CdGe3O7 (P-1) by r2SCAN -> ΔH_f -1.63 eV atom⁻¹
gadolinium ruthenium oxide Gd₅Ru₂O₁₂ (C2/m, monoclinic) by r2SCAN -> largest atomic magnetic moment 6.86 μ_B, magnetic polarization J 0.00 T, energy advantage of parallel spin alignment over the best alternative arrangement -11 meV per magnetic atom
Cs₄Co₂VReN₇ (P1̄, triclinic) by r2SCAN -> net magnetization 0.00 μB/atom
hafnium titanium nitride HfTi₂N₃ (Pnma, orthorhombic), (101) slab by r2SCAN -> surface energy 1.82 J/m²
BaMg(PO₄)F (P2₁/c, monoclinic) by r2SCAN -> cell volume per atom 15.1 Å^3/atom
calcium thallium indium nitride Ca₂Tl₃InN (P3m1, trigonal) by RPA on RPBE's orbitals, for r²SCAN+rVV10's lowest face -> surface energy in the random phase approximation 0.49 J/m²
Sr16Cr7SnW8O48 (R3) by r²SCAN+U -> net magnetization 0.17 μB/atom
Na7CuCl8 (Fm-3m) by r²SCAN+rVV10 -> net magnetization 0.00 μB/atom
Gd3Sb5O12 (I-43m), face: (2 1 0) by r2SCAN -> mean specific surface energy of the Wulff polyhedron 0.83 J/m², particle flatness (Wulff model) 1, elongation of the equilibrium crystal shape 1, 5 nm particle formation energy -2.261 eV atom⁻¹
CuGeSiP₃ (Cm, monoclinic), point defect Hᵢ by r²SCAN, against HSE06's band edges -> donor ionization energy 0.16 eV, deepest defect level measured from the nearest band edge 0.16 eV, energy of the defect's acceptor level (E_VBM = 0) 0.22 eV, formation energy of H_i⁺ at the VBM 1.50 eV
LiSrCaMg2AlN4 (P2/m) by an estimate of Ce³⁺'s light (r²SCAN+U ΔSCF and a learned potential's force constants) -> estimated Stokes shift of the Ce³⁺ emission 0.21 eV, estimated FWHM of each of the two Ce³⁺ emission bands at 300 K 194 meV
Mg₉Zn₃As₄Te₆ (P3m1, trigonal) by r²SCAN+rVV10 -> bulk modulus 58 GPa
KBaSrYTi₄O₁₂ (Amm2, orthorhombic) by r2SCAN -> energy of the self-trapped electron level below the conduction band edge 0.65 eV, energy gain on self-trapping of an excess electron 0.06 eV, depth of the self-trapped electron level on Ti 0.65 eV
rubidium selenide Rb₂Se (Pnma, orthorhombic), point defect As(Se) by r²SCAN, against HSE06's band edges -> donor ionization energy 1.83 eV, energy of the defect's acceptor level (E_VBM = 0) 1.84 eV, deepest defect level measured from the nearest band edge 0.81 eV
lithium vanadium fluoride Li₂VF₆ (R3̄, rhombohedral), (0001) slab by r²SCAN+rVV10 -> semilocal ionisation potential IP = E_vac − E_V 7.52 eV, semilocal EA 7.19 eV
iron oxide Fe₂O₃ (Pnnm, orthorhombic), (110) slab by r2SCAN -> surface energy 0.98 J/m²; vs experiment: Fe2O3 (haematite, R-3c): mean surface energy 1.357 J/m² (surface free energy in vacuo)